* C4SiGe5 in Cm: DFT (PBEsol) bulk elastic modulus 138 GPa
* Na2KPO4 in I-42m: DFT (PBEsol) bulk elastic modulus 49 GPa
* La2RhGe in Amm2: DFT (PBEsol) bulk elastic modulus 73 GPa
* Sc4GaAs5 in Imm2: AM05 (remark: doubtful: it includes the strain energy of another functional's geometry) E_f -0.66 eV/atom
* Rb2Ra2S3 in C2/m: HSE06 hybrid DFT mass density 3.938 g/cm3, mean nearest-neighbour (NN) spacing 3.218 angstrom, cell length a 15.86 angstrom, lattice constant b 4.677 angstrom, lattice constant c 8.426 angstrom, lattice angle β of the conventional cell 103.9 °
* Ga5As4P in Imm2: DFT (PBEsol) (remark: doubtful) static relative permittivity 15.2
* ZrIr2Cu in P4/mmm: PET-OMat-S (machine-learned potential) isotropic shear modulus μ (Hill approximation) 96.95 GPa, modulus of elasticity (Hill average) 252.3 GPa, elastic constant C11 301.8 GPa, elastic constant C12 151.7 GPa, elastic constant C13 171.1 GPa, elastic constant C33 314.0 GPa
* A15 niobium-three-tin in Pm-3n, uniaxially strained by +2% along [111]: DFT (PBEsol) V/N 18.2 A^3/atom; vs lab value: unstrained Nb3Sn (Pm-3n): volume 18.49 Å³/atom (diffraction)